Simulation summary

* Zn3InAlSe6 (space group R3), +3% biaxial strain in the (0001) plane, other dimensions held: r²SCAN+D3(BJ) hole mass (harmonic mean over directions) 0.541 m_e
* chromium diarsenide (CrAs2) (space group Pnnm), spins parallel: LDA net magnetic moment 0.66 μB/atom
* TaWHf2C4 (space group C2/m): r2SCAN density of states within about 0.2 eV of the Fermi level 0.304 states/eV per atom
* ordered SrMn2Si1.5Ge0.5 (space group Amm2), at 8 GPa: HSE06 density of states within about 0.2 eV of the Fermi level 0.399 states/eV per atom, spin polarisation near the Fermi level 2.73 %, largest spin moment on one atom 3.454 μB
* Al2Cu (space group I4/mmm): PET-OMAD-S (machine-learned potential) shear modulus (Hill average) 18.50 GPa, Young's modulus (Hill average) 52.16 GPa, energy relative to the I4/mcm structure 64.05 meV/atom, Poisson's ratio (Hill average) 0.409, longitudinal speed of sound in a polycrystal 5.120 km/s, transverse speed of sound in a polycrystal 2.005 km/s; vs observed: Al2Cu (I4/mcm): shear modulus 41.4 GPa (4.2 K, ultrasonic pulse-echo), Young's modulus 103 GPa, Poisson's ratio 0.34 (4.2 K, ultrasonic pulse-echo)
* Ag4ScGaB2S8 (space group C2): HSE03 theoretical smallest direct gap 2.822 eV
* PtLi7 (space group Fm-3m), +2% biaxial strain in the (001) plane: LDA (VWN) (remark: doubtful: the k-mesh, or the interpolation on it, may be too coarse) density of states within about 0.2 eV of the Fermi level 0.366 states/eV per atom
* Ti3B2O (space group C2/m): HSE06 density of states within about 0.4 eV of the Fermi level 0.186 states/eV per atom
* NbRuCoGa (space group F-43m), on the lattice of NbRuCoAl: LDA density of states within about 0.2 eV of the Fermi level 0.837 states/eV per atom, mean Fermi velocity 2.255 10⁵ m/s, spin polarisation near the Fermi level 28.35 %, largest spin moment on one atom 0.561 μB
* Pd4Cu5 (space group I4/mmm): r2SCAN density of states within about 0.2 eV of the Fermi level 0.482 states/eV per atom
* magnesium orthostannate (Mg2SnO4) (space group C2/m): CAM-B3LYP onset of strong absorption (10 per μm) 7.888 eV, reflectance at 589 nm 5.703 %, refractive index at 589 nm 1.627, extinction coefficient at 589 nm 0.000, refractive index at 193 nm 1.765, extinction coefficient at 193 nm 0.000
* Mg6MnAs2 (space group P-62m), +1.5% uniaxial strain along [0001], other dimensions held: LDA density of states within about 0.2 eV of the Fermi level 0.654 states/eV per atom, spin polarisation near the Fermi level -47.79 %, largest spin moment on one atom 3.270 μB
* Rb2PdPtO4 (space group Amm2), -1.2% biaxial strain in the (100) plane: LDA density of states within about 0.2 eV of the Fermi level 0.703 states/eV per atom, energy relative to the unstrained cell 1.444 meV/atom, mean in-plane stress, positive in tension -0.951 GPa
* Cu4Zr2Te5S (space group Cm), +4.5% biaxial strain in the (001) plane: evGW@r²SCAN theoretical smallest direct gap 0.995 eV
* Pb3SnSe2Te2 (space group P4/mmm), +1.5% uniaxial strain along [110]: r2SCAN theoretical band gap 0.00 eV
* Zr4O2SbS (space group P-6m2): SevenNet-l3i5 (machine-learned potential) (remark: doubtful: it relaxed to a cell whose proportions differ from the given one's by over 8%) shear modulus (Hill average) 42.08 GPa, Young's modulus (Hill average) 116.4 GPa, elastic constant C11 213.0 GPa, elastic constant C12 113.6 GPa, elastic constant C13 162.9 GPa, elastic constant C33 215.7 GPa